When Fe₃V (Pm3̄m, #221) is calculated with MACE-MPA-0 (machine-learned potential), the C11 is 86.54 GPa, the C12 is 103.8 GPa and the C44 is 106.9 GPa. We ran r2SCAN-L on Ni₆PtPd (P6̄m2, #187) (spins ferromagnetic) and found that its net magnetic moment μ is 0.59 μ_B/atom. When CoIr₂Mo (Amm2, #38) is calculated with r²SCAN, the longitudinal sound velocity v_l (polycrystalline) is 5.677 km/s, the polycrystalline shear wave velocity is 3.170 km/s and the θ_D from the mean sound velocity is 439.4 K. When CdCu₂SiTe₄ (Fmm2, #42) is calculated with PBEsol+D3(BJ), the atomic volume is 26.2 Å³ per atom. We ran DD-r2SCANH on CoCsC₄O₄ (I4̄, #82) (-1.5% biaxial strain in the (001) plane, other dimensions held) and found that its calculated energy band gap is 6.64 eV. We ran HSE06 on Sc2Co3Si (P63/mmc) and found that its atomic volume is 13.2 Å³ per atom. In experiments on it, the volume is 13.96 Å³/atom (diffraction). When AgNi₄Ir (P3m1, #156) is calculated with TPSS, the mean density of states in a window of roughly ±0.2 eV centred on E_F is 1.489 states/eV per atom, the spin polarization around the Fermi energy is -60.83 % and the highest spin magnetic moment among all atomic sites is 0.731 Bohr magnetons. We ran HSE06 on VInCaF₆ (P312, #149) and found that its highest spin magnetic moment among all atomic sites is 1.867 Bohr magnetons. We ran PBEsol on In₅NPSb₃ (Cm, #8) and found that its formation enthalpy is 0.04 eV/atom. We ran PBEsol on AlPt₂ (Pmma, #51) (-1.5% biaxial strain in the (001) plane) and found that its atomic volume is 14.2 Å³ per atom. When Al₄Pt₆CaSr (P6/mmm, #191) (on the lattice of SrCaPt6Ga4) is calculated with r2SCAN-L (remark: doubtful), the mean density of states in a window of roughly ±0.4 eV centred on E_F is 0.270 states/eV per atom. When Al₁₂W (Im3̄, #204) is calculated with TM, the atomic volume is 16.2 Å³ per atom. We ran PBEsol on NiPt₆Fe₅ (Cmmm, #65) and found that its net magnetic moment μ is 1.47 μ_B/atom. When Tl₂GeI₄ (I4/mmm, #139) (on the lattice of Cs2GeI4) is calculated with evGW0@r2SCAN, the calculated direct band gap is 1.524 eV. We ran GFN1-xTB (tight binding) on ScB₆As₇ (R3, #146) and found that its C13 is 111.4 GPa, its C33 is 288.7 GPa, its C44 is 55.14 GPa, its polycrystalline Poisson's ratio ν (Hill average) is 0.314, its longitudinal sound velocity v_l (polycrystalline) is 6.418 km/s and its polycrystalline shear wave velocity is 3.343 km/s. We ran LDA on Fe₄PdPt₃ (P4mm, #99) and found that its net magnetic moment μ is 1.54 μ_B/atom. We ran MS0 on Sn₂PSe₂ (R3̄m, #166) (-0.8% uniaxial strain along [11-20]) and found that its calculated energy band gap is 0.00 eV. When Cd5OTe4 (I-4m2) is calculated with PBEsol, the bulk elastic modulus is 49 GPa. We ran rev-vdW-DF2 on trigonal GST-147 (+4.5% shear strain between [0001] and [1-100]) and found that its elastic strain energy is 7.309 meV per atom and its shearing stress is 1.666 GPa. We ran PET-MAD-S 1.6 (machine-learned potential) on MgTiF₆ (magnesium hexafluorotitanate) (P3̄1c, #163) and found that its atomic volume is 12.1 Å³ per atom. When In₂Sr₆O (Fm3̄m, #225) is calculated with PBEsol, the mean density of states in a window of roughly ±0.2 eV centred on E_F is 1.213 states/eV per atom. When NaZnAsO₄ (sodium zinc arsenate) (I4̄, #82) is calculated with HSE06, the atomic volume is 14.9 Å³ per atom. When OsHf₂Si₂ (C2/m, #12) is calculated with PBEsol, the mean distance between the osmium site and the 4 closest atoms is 2.382 angstrom. We ran v2-sregTM on V₂HfTe₄ (C2/m, #12) (remark: not the ground state) and found that its mean density of states in a window of roughly ±0.2 eV centred on E_F is 0.610 states/eV per atom, its spin polarization around the Fermi energy is 34.51 % and its highest spin magnetic moment among all atomic sites is 2.086 Bohr magnetons. When Pb₃ZnIr₄Ca₂ (P4̄m2, #115) is calculated with BLYP, the mean density of states in a window of roughly ±0.2 eV centred on E_F is 0.510 states/eV per atom. When GaAg₈ (I4/mmm, #139) is calculated with PET-OMat-S (machine-learned potential), the min. optical phonon freq. at Γ (imag. as negative) is 72.70 cm-1. When In5Ga2P6As (R3m) is calculated with SevenNet-l3i5 (machine-learned potential), the shear modulus (VRH average) is 35.26 GPa, the Young's modulus (Voigt–Reuss–Hill average) is 88.48 GPa, the C11 is 111.2 GPa, the C12 is 37.76 GPa, the C13 is 32.75 GPa and the C33 is 111.8 GPa. When CrHg3 (I4/mmm) is calculated with r²SCAN (remark: not the ground state), the net magnetic moment μ is 0.00 μ_B/atom. We ran PBEsol on CuNdSi (P4/nmm, #129) and found that its atomic volume is 18.6 Å³ per atom. Experimentally, CuNdSi (P63/mmc) has a volume of 20.01 Å³/atom (diffraction). When SnHf₂GeO₈ (Cmmm, #65) is calculated with r2SCAN+rVV10 (remark: doubtful: it includes the strain energy of another functional's geometry), the formation enthalpy is -2.93 eV/atom. We ran r²SCAN on Al₂Ga₃N₄As (Cm, #8) and found that its mean density of states in a window of roughly ±0.2 eV centred on E_F is 0.032 states/eV per atom. When Y4SeS2 (R-3m) is calculated with vdW-DF3-opt1, the mean density of states in a window of roughly ±0.2 eV centred on E_F is 0.537 states/eV per atom.